compound, symmetry, experimental value, theory, E_f [eV per atom]
rhombohedral CdInPS, R3m, -, HSE06+D3, -0.51
cubic NbAu₇, Fm3̄m, -, r2SCAN meta-GGA, 0.12
tetragonal ScGeS, P4/nmm, -, r2SCAN meta-GGA, -1.32
trigonal Hf₆ON₂, P3̄1m, -, r2SCAN meta-GGA, -1.52
triclinic Cs₅Na₁₃(BO₃)₆, P1, -, r2SCAN meta-GGA, -2.12
CaTiO3, R3c, "CaTiO3 (Pnma): formation enthalpy -1661 kJ/mol (298 K, Kubaschewski's thermochemical tables)", r2SCAN meta-GGA, -3.44
monoclinic Ga₂(NH₂)F₅, C2, -, r2SCAN meta-GGA, -2.10
monoclinic Fe₂AsSe₃, P2₁/c, -, r2SCAN meta-GGA, -0.25